First-principles data

At the PBEsol level, orthorhombic CdHOF (space group Pmn21) shows a formation energy from the elements of -1.5 eV/atom. According to vdW-DF-cx, rhombohedral Zr3Te5Se (space group R3) (at the lattice parameters of Pt3Te5Se) has an electronic density of states near the Fermi level (within about 0.2 eV) of 0.458 states/eV per atom. At the PET-OMat-S (machine-learned potential) level, monoclinic MgZn3S2Te2 (space group C2) (uniaxially strained by +1.6% along [100]) shows an E_strain of 1.009 meV atom⁻¹ and an applied uniaxial stress (σ > 0 for tension) of 0.807 GPa. According to r2SCAN+SOC, orthorhombic MoWIrCu (space group F222) has an electronic density of states near the Fermi level (within about 0.4 eV) of 0.858 states/eV per atom and a ΔE_mix vs. I4/mmm W2IrCu and I4/mmm Mo2IrCu of -3.546 meV atom⁻¹. At the LDA level, tetragonal La6Sn3O2 (space group I4/mmm) shows an electronic density of states near the Fermi level (within about 0.4 eV) of 0.589 states/eV per atom. According to PBEsol, tetragonal Sc2MoO6 (space group I-42m) has a lowest q = 0 optical phonon frequency ν_opt (minus sign if imaginary) of 100.1 cm-1, a direction-averaged optical dielectric constant of 4.855, a n_avg (long-wavelength limit, mean over directions) of 2.204 and an optical anisotropy Δn (ne − no) of -0.059. According to PET-OMAD-S+D3(BJ) (machine-learned potential), trigonal YAgS2 (space group P-3m1) has a formation energy from the elements of -1.4 eV/atom. At the HSE06 level, orthorhombic SrNiRuGe2 (space group F222) shows a theoretical E_gap of 0.0 eV. At the PBEsol+U level, monoclinic PbLa2TiO6 (space group P21/c) shows an electron band mass of 0.74 mₑ. At the r2SCAN level, tetragonal Li2AgSO4F (space group P-42m) (remark: doubtful: the cell and its end members may not have kept one structure) shows a ΔE_mix vs. P-43m Ag3SO4F and P-43m Li3SO4F of 50.71 meV atom⁻¹. At the rev-vdW-DF2 level, tetragonal Hf3TaN4 (space group P4/mmm) shows an electronic density of states near the Fermi level (within about 0.2 eV) of 0.304 states/eV per atom. At the PBEsol level, monoclinic SrPbLaTaO6 (space group Cm) shows an electron band mass of 0.88 mₑ. Experiment gives MnPt3 (Pm-3m) a saturation moment per atom of 1.01 μB. At the SCAN level, L12 MnPt3 shows a magnetic moment per atom of 1.1 μ_B/atom. According to HSE12s+SOC, rhombohedral nickel(II) telluride (space group R-3m) (uniaxially strained by -2% along [1-100]) has a theoretical E_gap of 0.0 eV. According to PBEsol, tetragonal Rh5Ru (space group P4/mmm) (remark: without LO-TO splitting) has a maximum zone-center phonon frequency (no LO-TO splitting) of 243 cm-1. Experiment gives Cu2ZnSnS4 (I-4) a volume of 20.02 Å³/atom (293 K, diffraction). At the HSE06 level, Cu2ZnSnS4 (space group I-42m) shows an average volume per atom of 20 Å3/atom. According to PET-MAD-S 1.6+D3(BJ) (machine-learned potential), β-lead(IV) oxide (space group P42/mnm) has a lowest q = 0 optical phonon frequency ν_opt (minus sign if imaginary) of -25.78 cm-1. At the HISS level, trigonal terbium oxysulfide (space group P-3m1) shows a magnetic moment per atom of 2.4 μ_B/atom. According to r2SCAN+SOC, orthorhombic PdCdAu2 (space group F222) has an electronic density of states near the Fermi level (within about 0.4 eV) of 0.264 states/eV per atom and a ΔE_mix vs. I4/mmm PdAu3 and I4/mmm PdCd3 of -128.8 meV atom⁻¹. At the SCAN level, tetragonal MgVSi (space group P4/nmm) (4 GPa) shows an electronic density of states near the Fermi level (within about 0.2 eV) of 0.499 states/eV per atom. Measurements on Cd0.8Hg0.2Te (alloy, F-43m) at ambient pressure find a band gap of 1.05 eV (300 K, optical transmission). According to DD-RSH-CAM, rhombohedral ordered Cd0.8Hg0.2Te (space group R3m) (8 GPa) has a theoretical Eg (direct) of 1.671 eV. At the BEEF-vdW level, AgO2F6 (space group P-1) (at 1 GPa) shows an average volume per atom of 14 Å3/atom. At the MACE-MPA-0 (machine-learned potential) level, rhombohedral Cu3In4 (space group R-3m) shows a lowest q = 0 optical phonon frequency ν_opt (minus sign if imaginary) of 40.56 cm-1. At the HSE12 level, tetragonal LaAu4 (space group I4/mmm) shows an average volume per atom of 22 Å3/atom.